First-principles data

- BaCrO4 (barium chromate(VI)) (Cmcm), (001) slab, 11.9 Å thick film: GGA-PBEsol calculated electronic band gap 2.45 eV [experimental value: bulk BaCrO4 (Pnma): band gap 2.63 eV (powder, UV-visible diffuse reflectance)]
- AlClHgS (P3m1): GW (G0W0 from r²SCAN) calculated electronic band gap 3.21 eV